Computed values

ordered In0.4Al0.4Ga0.2Sb [C2]
functional: PBEsol
crystallographic density Dx: 5.162 g/cc
mean nearest-neighbour (NN) spacing: 2.685 Å
a: 14.01 Å
lattice parameter b: 6.283 Å
lattice parameter c: 9.911 Å
∠(a, c) of the conventional cell: 134.8 °

GdNaS2 [R-3m]
functional: LDA
crystallographic density Dx: 4.679 g/cc
mean nearest-neighbour (NN) spacing: 2.757 Å
a: 3.944 Å
lattice parameter c: 19.32 Å
⟨d⟩ from the Gd site to its 6 NNs: 2.725 Å
lab value: a = 4.019, c = 19.958 Å (powder, diffraction)

Al2InSb2As [Imm2]
functional: PBEsol
crystallographic density Dx: 4.693 g/cc
mean nearest-neighbour (NN) spacing: 2.560 Å
a: 4.349 Å
lattice parameter b: 12.95 Å
lattice parameter c: 6.124 Å
⟨d⟩ from the Sb site to its 4 NNs: 2.704 Å

Y2MgSnO6 [P4/mmm]
functional: PBEsol
crystallographic density Dx: 5.750 g/cc
mean nearest-neighbour (NN) spacing: 2.070 Å
a: 3.894 Å
lattice parameter c: 7.940 Å
⟨d⟩ from the Y site to its 12 NNs: 2.783 Å

rock-salt GeS
functional: r2SCAN
crystallographic density Dx: 4.447 g/cc
mean nearest-neighbour (NN) spacing: 2.694 Å
a: 5.388 Å
⟨d⟩ from the S site to its 6 NNs: 2.694 Å
lab value: GeS (amorphous): density = 3.31 g/cm³

TaSi2 [Fddd]
functional: PBE
crystallographic density Dx: 8.881 g/cc
mean nearest-neighbour (NN) spacing: 2.548 Å
a: 4.800 Å
lattice parameter b: 8.532 Å
lattice parameter c: 8.661 Å
⟨d⟩ from the Ta site to its 10 NNs: 2.732 Å
lab value: TaSi2 (C40, P6222): density = 9140 kg/m³

Sn3SrBa2O9 [P4/mmm]
functional: PBE
crystallographic density Dx: 6.666 g/cc
mean nearest-neighbour (NN) spacing: 2.241 Å
a: 4.153 Å
lattice parameter c: 12.46 Å
⟨d⟩ from the Sn site to its 6 NNs: 2.076 Å

ordered In0.5Ga0.25Al0.25As [P3m1]
functional: PBE
crystallographic density Dx: 4.889 g/cc
mean nearest-neighbour (NN) spacing: 2.552 Å
a: 4.205 Å
lattice parameter c: 13.89 Å
⟨d⟩ from the As site to its 4 NNs: 2.586 Å

ceria (CeO2) [Fm-3m], -2% uniaxial strain along [110]
functional: PBE
crystallographic density Dx: 7.024 g/cc
mean nearest-neighbour (NN) spacing: 2.342 Å
d_min(O–first shell): 2.342 Å
maximum distance from O to its first-shell neighbors: 2.388 Å
average transverse strain: 0.732 %
lab value: unstrained CeO2 (cubic, Fm-3m): density = 7.28 g/cm³ (theoretical density)

NiY2SnS6 [P-6m2]
functional: PBE
crystallographic density Dx: 3.884 g/cc
mean nearest-neighbour (NN) spacing: 2.463 Å
a: 4.340 Å
lattice parameter c: 14.35 Å
⟨d⟩ from the Ni site to its 5 NNs: 2.371 Å

Sc2O3 [P-3m1]
functional: r2SCAN
crystallographic density Dx: 4.133 g/cc
mean nearest-neighbour (NN) spacing: 2.107 Å
a: 3.376 Å
lattice parameter c: 5.613 Å
⟨d⟩ from the Sc site to its 7 NNs: 2.219 Å
lab value: Sc2O3 (cubic, Ia-3): density = 3860 kg/m³

BaHf3O6 [P4/mmm]
functional: PBE
crystallographic density Dx: 9.084 g/cc
mean nearest-neighbour (NN) spacing: 2.206 Å
a: 4.136 Å
lattice parameter c: 8.214 Å
average distance from the Hf site to its first coordination shell: 2.446 Å

beta-LiAl [Fd-3m]
functional: PBEsol
crystallographic density Dx: 1.768 g/cc
mean nearest-neighbour (NN) spacing: 2.745 Å
a: 6.340 Å
⟨d⟩ from the Al site to its 8 NNs: 2.745 Å
lab value: density = 1.725 g/cm³ (δ, cubic), a = 6.37 Å (δ, cubic)

delafossite AgCoO2 [R-3m]
functional: PBE
crystallographic density Dx: 7.530 g/cc
mean nearest-neighbour (NN) spacing: 2.111 Å
a: 2.848 Å
lattice parameter c: 18.73 Å
⟨d⟩ from the Ag site to its 6 NNs: 2.699 Å
lab value: a = 2.873, c = 18.336 Å (3-layer polytype, powder)

TlCu2Lu [Fm-3m]
functional: PBEsol
crystallographic density Dx: 12.31 g/cc
mean nearest-neighbour (NN) spacing: 2.810 Å
a: 6.490 Å
⟨d⟩ from the Tl site to its 8 NNs: 2.810 Å

H4CoO2BrCl [Cm]
functional: PBE
crystallographic density Dx: 2.705 g/cc
mean nearest-neighbour (NN) spacing: 1.389 Å
a: 8.785 Å
lattice parameter b: 8.467 Å
lattice parameter c: 3.703 Å
∠(a, c) of the conventional cell: 110.4 °

PbSiGe2 [P-4m2]
functional: r2SCAN
crystallographic density Dx: 6.084 g/cc
mean nearest-neighbour (NN) spacing: 2.513 Å
a: 4.154 Å
lattice parameter c: 6.020 Å
⟨d⟩ from the Pb site to its 4 NNs: 2.683 Å

ordered CdS0.25Se0.5Te0.25 [P3m1], 30% unlike-species pairs, P3m1 ordering
functional: PBEsol
crystallographic density Dx: 5.535 g/cc
mean nearest-neighbour (NN) spacing: 2.619 Å
a: 4.330 Å
lattice parameter c: 28.34 Å

Ti2V2Si3Ni [Pm]
functional: PBE
crystallographic density Dx: 5.060 g/cc
mean nearest-neighbour (NN) spacing: 2.427 Å
a: 5.010 Å
lattice parameter b: 3.557 Å
lattice parameter c: 6.281 Å
∠(a, c) of the conventional cell: 93.02 °

ordered Mg0.5Zn0.5TiO3 [Cm]
functional: PBEsol
crystallographic density Dx: 4.064 g/cc
mean nearest-neighbour (NN) spacing: 1.854 Å
a: 12.79 Å
lattice parameter b: 3.167 Å
lattice parameter c: 5.802 Å
∠(a, c) of the conventional cell: 101.9 °

NiCl2 [C2/m]
functional: rev-vdW-DF2
remark: not the ground state
crystallographic density Dx: 3.681 g/cc
mean nearest-neighbour (NN) spacing: 2.386 Å
a: 5.976 Å
lattice parameter b: 3.452 Å
lattice parameter c: 6.008 Å
∠(a, c) of the conventional cell: 109.3 °
lab value: NiCl2 (R-3m): density = 3.51 g/cm³ (298 K)

rock-salt SnSe [Fm-3m], under biaxial strain of +0.8% in the (001) plane
functional: PBEsol
crystallographic density Dx: 6.181 g/cc
mean nearest-neighbour (NN) spacing: 2.965 Å
d_min(Sn–first shell): 2.965 Å
maximum distance from Sn to its first-shell neighbors: 2.993 Å
εzz (z normal to the (001) plane): -0.121 %
lab value: unstrained SnSe (Pnma): density = 6.18 g/cm³ (theoretical (fully dense) density)

GaPt8Sc2Sb [R3m]
functional: PBEsol
crystallographic density Dx: 14.68 g/cc
mean nearest-neighbour (NN) spacing: 2.696 Å
a: 5.260 Å
⟨d⟩ from the Sc site to its 16 NNs: 3.154 Å

GeSb2Te4 [R3m]
functional: rVV10
crystallographic density Dx: 5.986 g/cc
mean nearest-neighbour (NN) spacing: 3.029 Å
a: 4.355 Å
lattice parameter c: 41.89 Å
⟨d⟩ from the Sb site to its 6 NNs: 3.145 Å
lab value: GeSb2Te4 (stable, layered, R-3m): density = 6.467 g/cm³ (calculated from lattice parameters)